r2SCAN+rVV10 gives CdSiP₂ (P4̄m2, no. 115) an atomic volume of 21 Å3/atom.
r²SCAN gives breithauptite (NiSb) an atomic volume of 17 Å3/atom. As measured, it has a volume of 17.28 Å³/atom (diffraction).
r2SCAN+U gives MgCrO₄ (Cmcm, no. 63) an atomic volume of 12 Å3/atom. Measurements on it find a volume of 11.78 Å³/atom (diffraction).
r2SCAN+rVV10 predicts that rutile GeO₂ (P4₂/mnm, no. 136) has an atomic volume of 9 Å3/atom. In experiments on it, the volume is 9.26 Å³/atom (diffraction).
HSE06 predicts that CaAsP2 (P-1) has an atomic volume of 21 Å3/atom.
HSE06 predicts that Ba3WN4 (Pbca) has an atomic volume of 22 Å3/atom.
HSE06 gives BaSrZnS₃ (Pnma, no. 62) an atomic volume of 25 Å3/atom.
r²SCAN predicts that Os₃AlSi₂ (P4/mmm, no. 123) has an atomic volume of 13 Å3/atom.
r²SCAN gives Ag₁₆Zn₈Si₇O₂₈(AsO₄) (P1, no. 1) an atomic volume of 13 Å3/atom.
r²SCAN predicts that Pr₃Au₅In (Amm2, no. 38) has an atomic volume of 24 Å3/atom.
r2SCAN+rVV10 predicts that PtTe₇Se₃₂ (P1, no. 1) has an atomic volume of 31 Å3/atom.
r2SCANh predicts that monoclinic Ga₂Se₃ has an atomic volume of 25 Å3/atom. Experiment gives it a volume of 24.56 Å³/atom (diffraction).
r2SCANh gives Sn7GeO16 (Immm) (no spin) an atomic volume of 12 Å3/atom.
r²SCAN gives Ni₄₇Cu₁₆Sn (I4/mmm, no. 139) an atomic volume of 11 Å3/atom.
r2SCANh predicts that CuGa₅Se₈ (P4̄2m, no. 111) has an atomic volume of 24 Å3/atom.
r²SCAN gives Co₃Sn₅Ge (C2/m, no. 12) an atomic volume of 21 Å3/atom.